First-principles data

crystal, space group, system, experimental value, functional, remark, result
IrAg7, #225, -, -, r2SCAN, -, cell volume per atom 17 Å³ per atom
SrMgPd2Ga, I-4m2, -, -, rVV10, -, cell volume per atom 22 Å³ per atom
MgNb2Ti, #123, -, -, HSE06, doubtful, density of states within about 0.2 eV of the Fermi energy 0.728 states/eV per atom; mean magnitude of the group velocity on the Fermi surface 2.812 10⁵ m/s
β-Bi2Ti4O11, -, "(001) biaxial strain, ε = +1%", unstrained Bi2Ti4O11 (C2/m): volume = 12.24 Å³/atom (diffraction), r2SCAN, -, cell volume per atom 12 Å³ per atom
CoPtSe4, P2/m, -3% uniaxial strain along [010], -, r²SCAN+rVV10, -, lowest optical phonon frequency at Γ (imaginary shown as negative) 115.4 cm^-1
Ba5S4Se, C2/m, -, -, PBEsol, doubtful, electron effective mass 0.42 m₀
BaRuAs, P4/nmm, +2% biaxial strain in the (001) plane, -, HSE06, -, cell volume per atom 30 Å³ per atom
BTe, #42, -, -, HSE06+BSE, -, binding energy of the first direct exciton 0.189 eV; n_BSE(589 nm) 3.262
RbLaIn2Cl6, R3, +0.8% biaxial strain in the (10-10) plane, -, PBEsol, -, lowest optical phonon frequency at Γ (imaginary shown as negative) 41.89 cm^-1; direction-averaged optical dielectric constant 3.302; orientationally averaged refractive index in the long-wavelength limit 1.817
KSc2NbO6, #12, -, -, MGGAC, doubtful, electron effective mass 1.68 m₀
cubic spinel CdIn2O4, -, "(111) biaxial strain, ε = +2.4%", -, PBEsol, without LO-TO splitting, highest phonon wavenumber at q = 0 (without LO–TO splitting) 559 cm^-1
Ge3C, #156, -, -, PBEsol, -, density of states within about 0.2 eV of the Fermi energy 0.205 states/eV per atom; mean magnitude of the group velocity on the Fermi surface 4.727 10⁵ m/s; Voigt–Reuss–Hill shear modulus 49.27 GPa; polycrystalline Young's modulus (Hill) 125.8 GPa; single-crystal elastic constant C11 142.4 GPa; single-crystal elastic constant C12 61.81 GPa